Q: What does DFT (r2SCAN) give for SrCdS₂O₈ (P3̄m1)?
A: The mean atomic volume is 14 Å^3/atom.

Task: estimate the TM result for MgGe5 (P-62m).
Answer: mean atomic volume 18 Å^3/atom

Task: estimate the PET-MAD-S 1.6 (machine-learned potential) result for half-Heusler TiPdSn (F-43m).
Answer: mean atomic volume 20 Å^3/atom

Task: estimate the DFT (PBEsol) result for Al₃B₂As₅ (I4̄m2).
Answer: mean atomic volume 19 Å^3/atom

Task: estimate the DFT (PBEsol) result for Cs₂TaNbO₆ (Amm2).
Answer: mean atomic volume 15 Å^3/atom

Q: What does DFT-LDA give for Cu2In2Te3S (C2)?
A: The mean atomic volume is 26 Å^3/atom.

Task: estimate the AM05 result for wurtzite aluminum arsenide (ε_[0001] = -2.4%, uniaxial).
Answer: mean atomic volume 23 Å^3/atom
When unstrained AlAs (F-43m) is measured, the volume is 22.67 Å³/atom (diffraction).

Q: What does rigid-ion Morse (force field) give for SrCaO2 (P4/mmm)?
A: The mean atomic volume is 15 Å^3/atom.

Task: estimate the CHGNet 0.3.0 (machine-learned potential) result for LaNi₂P₂ (I4/mmm) (P = 6 GPa).
Answer: mean atomic volume 15 Å^3/atom
When LaNi2P2 (I4/mmm) at ambient pressure is measured, the volume is 15.47 Å³/atom (diffraction).

Task: estimate the EAM (force field) result for PtAg₂Cu₄ (I4/mmm) (remark: doubtful: it relaxed to a cell whose proportions differ from the given one's by over 8%).
Answer: mean atomic volume 15 Å^3/atom

Task: estimate the PET-OMAD-S+D3(BJ) (machine-learned potential) result for lutetia (R3̄).
Answer: mean atomic volume 14 Å^3/atom
Experimentally, Lu2O3 (I213) has a volume of 14.02 Å³/atom (diffraction).

Task: estimate the DFT (PBEsol) result for TaCu₂In (Fm3̄m) (biaxial ε∥ = +1%, (110) plane).
Answer: mean atomic volume 15 Å^3/atom

Q: What does rigid-ion Morse (force field) give for CaZn₇O₈ (P3m1)?
A: The mean atomic volume is 12 Å^3/atom.

Q: What does PET-MAD-S 1.6 (machine-learned potential) give for MgZn4SeTe4 (R3m) (at 2 GPa)?
A: The mean atomic volume is 27 Å^3/atom.

Task: estimate the HSE12 result for MnFeSi8 (Cmmm) (remark: doubtful).
Answer: mean atomic volume 14 Å^3/atom

Task: estimate the DFT (r2SCAN) result for 3R-silver indium oxide (ε_[112̄0] = -1%, uniaxial).
Answer: mean atomic volume 15 Å^3/atom
Measurements on unstrained AgInO2 (R-3m) find a volume of 14.63 Å³/atom (diffraction).